| Crystal | Symmetry | Case | Method | Remark | Result | experiment |
|---|---|---|---|---|---|---|
| K2AuBi | Cmcm | - | r2SCAN+rVV10, without spin-orbit coupling, averaged at 300 K, over all directions | - | mean hole effective mass mh* 1.44 m_e | - |
| monoclinic AsMg2P3Sn2 | C2 | - | r2SCAN+rVV10 | - | atomic volume 25.4 Å³/atom | - |
| cubic N8SiTi7 | Fm-3m | phosphorus interstitial defect | r²SCAN | with one N atom pushed out of its site, with the framework broken | P binding energy (one added atom) -6.03 eV | - |
| monoclinic AgGaSSe | Cc | neutral silver vacancy | r2SCAN+rVV10 | - | net moment change per monovacancy (ΔM_vac) 0.00 μ_B | - |
| rhombohedral lutetium bismuth molybdenum oxide Lu16Bi15MoO48 | R3 | - | r²SCAN | - | atomic volume 14.9 Å³/atom | - |
| hexagonal Eu-Zn compound EuZn5 | P6/mmm | - | r2SCAN+rVV10 | - | largest atomic magnetic moment 6.76 μ_B; spontaneous magnetization 0.00 T; magnitude of the spin polarization at the Fermi level 0.00 %; energetic preference for ferromagnetism over the lowest-lying alternative ordering -19 meV per magnetic atom | - |
| (110) cubic calcium indium oxide Ca3InO surface | Pm-3m | - | r²SCAN | - | work function φ 2.48 eV | - |
| monoclinic cadmium zinc selenide CdZn2Se3 | Cc | - | r2SCAN+rVV10 | - | atomic volume 24.2 Å³/atom | - |
| cubic HfSe2 (hafnium(IV) selenide) | Fd-3m | (100)-oriented surface | r²SCAN | on (100), nearest to Hf and Se | CH4 dissociated-state energy with the fragments next to each other (r2SCAN meta-GGA) 1.10 eV | - |
| (02-21) rhombohedral Y-Cu-Al compound Y3Cu2Al7 surface | R-3m | - | the study of a molecule's splitting in DFT (r2SCAN, on a path from the gas that only a learned potential relaxed) | on (02−21) | activation barrier Ea for dissociative adsorption of H2(g) calculated with the r2SCAN functional 0 eV | - |
| orthorhombic Ba-Rh-Pb compound Ba2Rh2Pb | Immm | - | r²SCAN | - | mean formation energy of a set of vacancies 1.02 eV | - |
| LuNiO3 | Pnma | double counting: following, kelvin: 300 | r2SCAN+DMFT at 300 K, paramagnetic | - | largest persistent on-site moment along one axis in the paramagnetic DMFT solution 1.60 μ_B; largest DMFT instantaneous on-site magnetic moment (z component) 1.74 μ_B | - |
| orthorhombic scandium titanium oxide ScTi2O5 | Cmcm | - | r²SCAN | - | calculated minimum direct band gap 0.10 eV | - |
| orthorhombic SiB3 (triboron silicide) | Imma | silicon-site bismuth | the study of a defect (r2SCAN, against HSE06's band edges) | - | E_f(defect) at EF = (EV + EC)/2 for the most favorable chemical potentials 1.45 eV | - |
| VW | Cmmm | (112) surface | r²SCAN | - | specific surface energy 3.40 J/m^2 | - |
| orthorhombic scandium titanium nitride ScTi4N6 | Cmcm | - | r²SCAN | - | modulus of elasticity in shear 157 GPa; modulus of elasticity 389 GPa | - |
| orthorhombic La-In-Sn compound La2In3Sn3 | Pmmm | - | r²SCAN | - | net magnetization 0.00 μB per atom | - |
| MgHgTe2 | R3m | - | r2SCAN+rVV10 | - | bulk modulus K 41 GPa | - |
| (11-20) hexagonal Sr-Mg compound SrMg5 surface | P6/mmm | - | r²SCAN | - | work function φ 3.43 eV | - |
| Cs3Sb2Br9 | P-3m1 | - | r2SCAN+rVV10 | - | contribution of {0001} to the surface area of the equilibrium crystal shape (ECS) 30.3 % | - |
| (001) monoclinic F4HKOTe surface | P21 | - | r2SCAN+rVV10 | - | specific surface energy 0.19 J/m^2 | - |
| pyrochlore Y2Ge2O7 | Fd-3m | - | HSE06 | - | calculated minimum direct band gap 5.31 eV | - |
| iridarsenite (iridium diarsenide) | - | - | r2SCAN+rVV10 | - | calculated density 10.83 g/cm³; decomposition energy ΔEd (compound minus competing phases) -126 meV/atom; cohesive energy (E_coh) 5.12 eV atom⁻¹ | density = 10.92 g/cm³ (iridarsenite) |
| rhombohedral Bi2GeTe4 | R3m | - | HSE06+D3 | - | heat of formation -0.19 eV atom⁻¹ | Bi2GeTe4 (alloy, R-3m): formation enthalpy = -114 kJ/mol (quantitative DTA) |
| tetragonal Sc-Ru-Al compound ScRuAl | I4mm | - | RPA on RPBE's orbitals, for r2SCAN's lowest face | - | surface formation energy calculated within the random-phase approximation (RPA) 1.58 J/m^2 | - |
| K2Nb3F9 | C2/m | - | r2SCAN+rVV10 | - | energy separation between the VBM and the opposite-spin valence band edge 0.00 eV; energy separation to the next band at the valence band maximum 0.95 eV | - |
| D88 pentatitanium trisilicide | - | - | PBEsol | - | calculated density 4.47 g/cm³; decomposition energy ΔEd (compound minus competing phases) -38 meV/atom; density of states at the Fermi energy 0.53 per eV per atom | density = 4.32 g/cm³ (hexagonal, X-ray density) |
| rhombohedral SSb4Te2 | R-3m | - | r2SCAN+rVV10 | - | atomic volume 30.5 Å³/atom | - |
| tetragonal Rh-Ta-Ga compound Rh2TaGa | I4/mmm | - | r2SCAN, from the Fermi surface | - | mean plasma frequency 3.00 eV | - |
| (110) B2 nickel monoaluminide surface | - | slab: large | RPBE | - | F adsorption energy (RPBE) -0.768 eV | - |
| (101) Ruddlesden-Popper Mo2O7Sr3 surface | - | - | r²SCAN | - | work function φ 1.63 eV | - |
| monoclinic calcium platinum germanide Ca2Pt6Ge | C2/m | - | r²SCAN | - | heat of formation -0.82 eV atom⁻¹ | - |